{"compound": "In3CuAl3Ge2", "space_group": "P-62m", "method": "r2SCAN meta-GGA", "electronic DOS in a window of about ±0.2 eV centered on the Fermi energy [states/eV per atom]": 0.406}
{"compound": "tetragonal Fe2B", "space_group": "I4/mcm, #140", "system": "P = 4.5 GPa", "experiment": "Fe2B (tetragonal CuAl2-type, I4/mcm) at ambient pressure: ordered moment 1.9 μB (for Fe)", "method": "rSCAN", "electronic DOS in a window of about ±0.2 eV centered on the Fermi energy [states/eV per atom]": 0.442, "near-EF spin polarization [%]": -55.83, "maximum atom-resolved spin moment [Bohr magnetons]": 2.458}
{"compound": "rhombohedral HfZrTaTe6", "space_group": "R3, #146", "method": "r2SCAN meta-GGA", "electronic DOS in a window of about ±0.2 eV centered on the Fermi energy [states/eV per atom]": 0.485}
{"compound": "PdNi2Si2", "space_group": "I4/mmm", "method": "v2-sregTM", "electronic DOS in a window of about ±0.2 eV centered on the Fermi energy [states/eV per atom]": 0.612}